First-principles data

At the DFT-r2SCAN level, sulfur replacing phosphorus in cementite-type Pd3P (1-in-8 replacement) shows a N(E) within ~0.4 eV of EF of 0.367 states/eV per atom.

At the DFT-PBEsol level, the (001) surface of TaSi2 (I4/mmm) (8.2 Å film) shows a surface energy γ of 2.17 J/m^2.

At the DFT-r2SCAN level, a (11-20)-oriented HfZrTiN3 surface (P3m1) (film thickness 7.8 Å) shows a surface energy γ of 2.84 J/m^2.

At the DFT-PBE level, a (11-20)-oriented AgCuAl3 surface (P3m1) (film thickness 8.5 Å) shows a mean nearest-neighbour distance of 2.550 Å, a geometric slab thickness excluding atomic radii of 6.776 Å and a minimum distance between any two atoms of 2.472 Å.

At the DFT-PBEsol level, a (11-20)-oriented In5P4Sb surface (R3m) (film thickness 4.2 Å) shows an electron affinity (EA) of 3.66 eV.

At the DFT-PBEsol level, the neutral carbon interstitial in NiAl2 (I4/mmm) (27-atom host supercell) shows a largest displacement of a host atom of 0.234 Å.

At the r2SCAN+rVV10 level, a (110)-oriented cubic aluminum arsenide surface (film thickness 4.1 Å) shows a valence band maximum below the vacuum level of 5.92 eV. Measurements on AlAs (F-43m) find an ionisation energy of 6 eV.

According to DFT-PBE, zinc replacing silver in delafossite silver chromite (R-3m) (1-in-7 replacement) (remark: not the ground state) has an a of 3.000 Å, a cell parameter along the c axis of 18.83 Å, a doped-site bond distance d_avg, averaged over the 2 nearest neighbours of 2.159 Å and a relative variation of the volume per atom of -0.565 %.

At the DFT-PBE level, a (11-20)-oriented titanium monosulfide surface (P-6m2) (film thickness 9.8 Å) shows a mean nearest-neighbour distance of 2.442 Å, a geometric slab thickness excluding atomic radii of 8.563 Å and a minimum distance between any two atoms of 2.401 Å.

At the DFT (LDA) level, gold replacing ruthenium (next to 4 Co, 4 Nb and 4 Ru) in Nb2Ru3Co3 (P-4m2) (dopant: Au, 16.7%) shows a N(E) within ~0.4 eV of EF of 1.011 states/eV per atom.

According to DFT (LDA), ScInN2 (Pmmn) has a computed band gap of 1.68 eV.

At the DFT-PBEsol level, a neutral hafnium-on-niobium antisite in Hf3Nb2C5 (C2/m) (30-atom host supercell, chemical potentials taken from the elemental phases) (remark: doubtful: it relaxed to a cell whose proportions differ from the given one's by over 8%) shows a formation enthalpy of -0.71 eV.

At the DFT (LDA) level, a neutral carbon vacancy in HfZrCO (R3m) (28-atom host supercell, chemical potentials taken from the elemental phases) (remark: doubtful: it includes the strain energy of another functional's geometry) shows a formation enthalpy of 3.07 eV.

At the DFT (LDA) level, a (001)-oriented dititanium nitride surface (I4_1/amd) (film thickness 8.7 Å) shows a computed band gap of 0.00 eV.

According to DFT-PBEsol, ZrTaMo2Si8 (C222) has a crystal density of 6.677 g/cc, a mean nearest-neighbour distance of 2.530 Å, an a of 8.382 Å, a cell length b of 8.620 Å, a cell parameter along the c axis of 4.742 Å and a Mo–neighbour distance averaged over the 14 closest atoms of 2.847 Å.

At the DFT-PBE level, CdZnV2O7 (C2) shows a V/N of 13.5 Å^3/atom.

According to DFT-r2SCAN, cadmium stannate (Pbam) has a V/N of 12.7 Å^3/atom. Experimentally, it has a volume of 12.51 Å³/atom (diffraction).

At the DFT-PBEsol level, Ge substituting for Ga in a sheet of GaTe (1 in 18) shows an a of 4.059 Å, a vertical distance between the top and bottom atoms of 5.040 Å, a doped-site bond distance d_avg, averaged over the 4 nearest neighbours of 2.673 Å and a per-atom area change ΔA/A0 of 0.263 %.

At the HSE06@PBE level, the (001) surface of CsI3 (Pnma) (10.5 Å film) shows a computed minimum direct band gap of 2.783 eV. Experiment gives bulk CsI3 (Pnma) a band gap of 1.79 eV (single crystal).

At the WC level, a neutral carbon-on-silicon antisite in SiC3 (R3m) (-0.75% biaxial strain in the (0001) plane (cubic {111}), 28-atom supercell, Si-rich conditions) (remark: doubtful: it includes the strain energy of another functional's geometry) shows a formation enthalpy of -0.45 eV.

According to DFT-PBEsol, fcc Y (Fm-3m) has a computed band gap of 0.00 eV. Experiment gives Y (phase not stated) a band gap of 0 eV (metallic, no gap).

According to DFT-PBE, nickel (I4/mmm) has a V/N of 10.9 Å^3/atom. Experimentally, Ni (Fm-3m) has a volume of 10.94 Å³/atom (diffraction).

According to optB88-vdW, phosphorus replacing germanium (site 2 of 5) in Ge9Si (I-4m2) (1-in-27 replacement) (remark: doubtful: it includes the strain energy of another functional's geometry) has a ΔE_sub of 0.59 eV.

According to DFT (LDA), HfZrNb2O8 (P422) has a computed band gap of 0.00 eV.